First-principles data

LaMnSi2 (Cmcm) ((100) biaxial strain, ε = +1.2%) was studied in SevenNet-l3i5 (machine-learned potential), where its volume per atom equals 18.8 A^3/atom. As measured, unstrained LaMnSi2 (Cmcm) has a volume of 18.86 Å³/atom (293 K, diffraction).
Within r2SCAN, MgHg2ZnO4 (Pmmm) (at 4 GPa) is found to have a volume per atom of 12.2 A^3/atom.
Within PBEsol, tetragonal perovskite PbTiO3 ((110) biaxial strain, ε = -1%) is found to have a volume per atom of 12.4 A^3/atom. In the lab, unstrained PbTiO3 (P4mm) shows a volume of 12.68 Å³/atom (298 K, diffraction).
Mn3FeNi4 (P4/mmm) ((001) biaxial strain, ε = +2%) was studied in PBEsol, where its volume per atom equals 11.7 A^3/atom.
Within PBE, ordered Mo0.5W0.5N (P4/mmm) is found to have a volume per atom of 10.3 A^3/atom.
CaMnSb2 (I4/mmm) (at 8 GPa) was studied in PET-OMat-S (machine-learned potential), where its volume per atom equals 21.2 A^3/atom.
GeSn4C (P3m1) was studied in r2SCAN, where its volume per atom equals 27.3 A^3/atom.
Within PBE, K2TaSbO6 (P4/mmm) is found to have a volume per atom of 13.0 A^3/atom.
Within PET-OMat-S (machine-learned potential), MnFeCo2Ni4 (Pmm2) (+0.5% uniaxial strain along [001]) is found to have a volume per atom of 11.1 A^3/atom.
Within r2SCAN, ordered Sc0.75In0.25N (R-3m) is found to have a volume per atom of 11.7 A^3/atom.
Ba3CdF8 (Pm) was studied in SevenNet-l3i5 (machine-learned potential), where its volume per atom equals 17.6 A^3/atom.
Sr2TiNbO6 (I4/m) ((001) biaxial strain, ε = +3%) was studied in MACE-MPA-0 (machine-learned potential), where its volume per atom equals 13.4 A^3/atom.
Within CHGNet 0.3.0 (machine-learned potential), BaCrSb2 (I4/mmm) (at p = 1.5 GPa) is found to have a volume per atom of 29.2 A^3/atom.
GeSi2C2Sn (P3m1) (ε_[11-20] = +0.8%, uniaxial) was studied in PBEsol, where its volume per atom equals 15.4 A^3/atom.
Within LDA, rock-salt SnSe is found to have a volume per atom of 25.7 A^3/atom. When it is measured, the volume is 27.27 Å³/atom (diffraction).
T′-La2CuO4 (ε_[110] = +1.2%, uniaxial) was studied in PBEsol, where its volume per atom equals 14.1 A^3/atom. Measurements on unstrained La2CuO4 (Cmce) find a volume of 13.63 Å³/atom (diffraction).
ordered Al0.75Ga0.25As (R3m) was studied in PET-MAD-S 1.6 (machine-learned potential), where its volume per atom equals 22.9 A^3/atom.
Ta2VMoC2 (P3m1) was studied in PBEsol, where its volume per atom equals 12.6 A^3/atom.
Within PBE, ScTi3N4 (Pm-3m) is found to have a volume per atom of 10.0 A^3/atom.
Within MACE-MPA-0 (machine-learned potential), MoAg (Cmmm) is found to have a volume per atom of 16.6 A^3/atom.
Within MACE-MPA-0 (machine-learned potential), chalcopyrite CuGaSe2 (I-42d) (-1% uniaxial strain along [110]) is found to have a volume per atom of 22.6 A^3/atom. As measured, unstrained CuGaSe2 (I-42d) has a volume of 21.76 Å³/atom (293 K, diffraction).
Within PBE, Sc5N4P (R-3m) is found to have a volume per atom of 12.7 A^3/atom.
Within PET-MAD-S 1.6 (machine-learned potential), smithsonite (ZnCO3) (ε_[0001] = -3.6%, uniaxial) is found to have a volume per atom of 9.2 A^3/atom. As measured, unstrained ZnCO3 (R-3c) has a volume of 9.39 Å³/atom (diffraction).
IrCu2 (P-3m1) was studied in vdW-DF-cx, where its volume per atom equals 12.6 A^3/atom.
AgIn (P-6m2) was studied in PBEsol, where its volume per atom equals 19.9 A^3/atom.
Within SevenNet-l3i5 (machine-learned potential), HfWC2 (R-3m) is found to have a volume per atom of 11.4 A^3/atom.
Within PBE, Fe2CoPdNi4 (C2/m) (ε_[010] = +0.75%, uniaxial) is found to have a volume per atom of 11.8 A^3/atom.
ordered CdS0.5Te0.5 (Cm) was studied in r2SCAN, where its volume per atom equals 30.0 A^3/atom.
Within PBEsol, Hg2Ga (P-62m) is found to have a volume per atom of 21.9 A^3/atom.
Na2Te (Fm-3m) (+2.4% uniaxial strain along [111]) was studied in PBE, where its volume per atom equals 33.4 A^3/atom. In experiments on unstrained Na2Te (Fm-3m), the volume is 32.42 Å³/atom (diffraction).
PdNi (P-6m2) (-0.75% biaxial strain in the (10-10) plane) was studied in PBE, where its volume per atom equals 13.3 A^3/atom.
K2Br3 (R-3c) was studied in PBE, where its volume per atom equals 38.6 A^3/atom.